Calculated properties

At the GFN1-xTB (tight binding) level, rhombohedral Al₅InP₅As in No. 146 shows an arithmetic mean of the Voigt and Reuss shear moduli of 32.08 GPa, a Young's modulus (Voigt–Reuss–Hill average) of 83.12 GPa, an elastic stiffness coefficient c11 of 114.2 GPa, an elastic stiffness coefficient c12 of 49.04 GPa, an elastic stiffness coefficient c13 of 36.72 GPa and an elastic stiffness coefficient c33 of 136.2 GPa.
At the vdW-DF-C09 level, hafnium substituting for titanium (Hf(Ti)) (site 1 of 2) in monoclinic Ti₃CN₂ in No. 12 (sublattice concentration 1/15) (remark: doubtful: it includes the strain energy of another functional's geometry) shows a ΔE_sub of 0.33 eV.
At the PBEsol level, rock salt hafnium monocarbide in No. 225 shows a DOS near E_F (about ±0.4 eV) of 0.145 states/eV per atom.
According to PBE, an atomically thin sheet of PbGeSe₂ (remark: doubtful) has an ionization potential of 5.29 eV.
According to PBEsol, cadmium substituting for antimony (Cd(Sb)) in NiAs-type palladium antimonide (sublattice concentration 1/16) has a DOS near E_F (about ±0.4 eV) of 0.457 states/eV per atom.
At the LDA level, hexagonal ordered W₀.₅Mo₀.₅N (11-20) in No. 194 (t_film = 7.0 Å) shows a DOS near E_F (about ±0.2 eV) of 0.572 states/eV per atom.
According to rVV10, lead substituting for antimony (Pb(Sb)) in hexagonal GST-225 in No. 164 (dopant: Pb, 7.14%) has a lattice parameter a of 4.350 Å, a c-axis length of 17.25 Å, an average nearest-neighbor distance at the 6-coordinate dopant site of 3.242 Å and a change in average atomic volume of -0.622 %.
At the PBEsol level, TaNbP2O10 in P4mm shows an atomic volume of 12.1 Å^3/atom.
According to PBEsol, tetragonal lanthanum nickel phosphide LaNi₂P₂ in No. 139 has a DOS near E_F (about ±0.2 eV) of 0.369 states/eV per atom.
According to PBEsol, chalcopyrite silver aluminum disulfide (110) in No. 122 (t_film = 9.9 Å) has an E_surf of 0.52 J m-2.
At the PBEsol level, monoclinic magnesium zinc oxide Mg₅Zn₂O₇ (100) in No. 12 (t_film = 9.4 Å) shows an average distance from each atom to its closest neighbor of 2.039 Å, a height difference between the highest and lowest nuclei in the film of 8.735 Å and a minimum interatomic distance of 1.974 Å.
At the PBEsol level, delta′-dititanium nitride shows an atomic volume of 12.3 Å^3/atom. In experiments on it, the volume is 12.58 Å³/atom (diffraction).